{"formula": "Zr3P4", "sg": "I-43d, cubic", "xc": "r2SCAN", "volume per atom [Å^3/atom]": 17.6}
{"formula": "Hf2NbAg", "sg": "P4/mmm, tetragonal", "xc": "HSE06", "volume per atom [Å^3/atom]": 20.1}
{"formula": "AgGaO2", "sg": "I-42d, tetragonal", "case": "+1.2% uniaxial strain along [110]", "xc": "HSE06", "volume per atom [Å^3/atom]": 13.7, "observed": "unstrained AgGaO2 (Pna21): volume = 13.59 Å³/atom (293 K, diffraction)"}
{"formula": "Sr2OsH6", "sg": "Fm-3m, cubic", "xc": "r²SCAN+D3(BJ)-ATM", "volume per atom [Å^3/atom]": 12.1}
{"formula": "In2PTe", "sg": "P4/mmm, tetragonal", "xc": "PET-OMAD-S (machine-learned potential)", "volume per atom [Å^3/atom]": 24.8}
{"formula": "L12 Mn3Ge", "case": "+1% biaxial strain in the (001) plane", "xc": "PET-OMat-S (machine-learned potential)", "volume per atom [Å^3/atom]": 12.3}
{"formula": "CaMnF6", "sg": "R-3, rhombohedral", "case": "+0.5% biaxial strain in the (0001) plane", "xc": "HSE06", "volume per atom [Å^3/atom]": 15.8}
{"formula": "Ba2Bi2O5", "sg": "P4/mmm, tetragonal", "xc": "SevenNet-l3i5 (machine-learned potential)", "volume per atom [Å^3/atom]": 18.8}
{"formula": "Li2SrSnTe2Se2", "sg": "Fmm2, orthorhombic", "xc": "PBEsol", "volume per atom [Å^3/atom]": 27.2}
{"formula": "MoSi2-type Ti2Pd", "case": "-1.5% uniaxial strain along [100]", "xc": "PET-OMAD-S (machine-learned potential)", "volume per atom [Å^3/atom]": 15.5, "observed": "unstrained Ti2Pd (I4/mmm): volume = 16.00 Å³/atom (diffraction)"}
{"formula": "KLiIn2Se4", "sg": "I-4, tetragonal", "xc": "PET-OMat-S (machine-learned potential)", "remark": "doubtful: it relaxed to a cell whose proportions differ from the given one's by over 8%", "volume per atom [Å^3/atom]": 31.7}
{"formula": "zinc-blende MgSe", "xc": "r2SCAN", "volume per atom [Å^3/atom]": 26.2}
{"formula": "YScAlN3", "sg": "P3m1, trigonal", "case": "-2% uniaxial strain along [0001]", "xc": "LAK", "volume per atom [Å^3/atom]": 11.5}
{"formula": "BaMg2O3", "sg": "Immm, orthorhombic", "case": "-1.5% biaxial strain in the (010) plane", "xc": "r2SCAN", "volume per atom [Å^3/atom]": 12.9}
{"formula": "ordered Mo0.5W0.5Al2", "sg": "Cmmm, orthorhombic", "xc": "rev-vdW-DF2", "volume per atom [Å^3/atom]": 15.4}
{"formula": "TiNbWAl", "sg": "Cmm2, orthorhombic", "xc": "HSE06", "volume per atom [Å^3/atom]": 16.4}